First-principles data

crystal, space group, functional, formation energy [eV/atom], observed
Zr30NiIn4CBi18, "P31m, #157", r²SCAN, -0.49, -
Sr5Hf2N6, C2/m, r²SCAN, -1.20, -
calcium magnesium oxide (CaMgO2), "R-3m, #166", r²SCAN, -3.02, -
Cs2LaTh5O11N, "Pm, #6", HSE06, -3.29, -
NaMn2FeO6, "C2/m, #12", PBE0, -1.75, -
Ti6N7, "P-3m1, #164", r2SCAN+rVV10, -1.79, -
CsRuIr2As3, F222, r²SCAN, -0.51, -
ScNbO4, P2/c, r²SCAN, -3.35, -
Fe3SnGe, "R-3m, #166", r²SCAN, 0.01, -
Zn3Ga7Ge3N13, "P63, #173", r²SCAN, -0.47, -
Mg4TeSe3, "P-43m, #215", r2SCAN+rVV10, -1.33, -
ZrO(SeO3), "Pnma, #62", r2SCAN+rVV10, -2.30, -
Ti2Nb2Re2HgBi, Pmma, r²SCAN, -0.23, -
CuNbF8, P2/c, r²SCAN, -2.64, -
La3RhC4, Immm, r2SCAN+rVV10, -0.27, -
NiIn, "C2/m, #12", r²SCAN, -0.16, "NiIn (P6/mmm): formation enthalpy -47.3 kJ/mol, or -0.245 eV per atom (at 298 K)"
Pd5ZnSe, "P4/mmm, #123", r²SCAN, -0.34, -
Nb2CBi2, R-3m, r2SCAN+rVV10, -0.34, -
ZnPdF6, R-3, r2SCAN+rVV10, -1.93, -
SnGe5As2, "R3m, #160", r2SCAN+rVV10, 0.01, -
LaAl2Ge2, "P-3m1, #164", r²SCAN, -0.55, -
Ta2W6CoAl, "Cmmm, #65", r²SCAN, -0.09, -
YMgBePN4, "I-4, #82", r²SCAN, -1.28, -
CdI2-type manganese dioxide, -, r2SCANh, -1.84, "MnO2 (pyrolusite, P42/mnm): formation enthalpy -124.2 kcal/mol (298 K)"
Sc3ZrP4, "Cmmm, #65", r²SCAN, -1.67, -
Y2Hf3Te2, "I4/mmm, #139", r²SCAN, -0.81, -
KCu3S2, "C2/m, #12", r²SCAN, -0.57, -
TiCu5In2, "P4/mmm, #123", r²SCAN, -0.04, -
Sr4CdSn11O16, P1, r²SCAN, -1.80, -
KBa7V4O16TeI, "P1, #1", r²SCAN, -2.92, -
K3MoO5, "P21/c, #14", r2SCAN+U, -1.90, -
Na2PbS2, "P-3, #147", r²SCAN, -1.02, -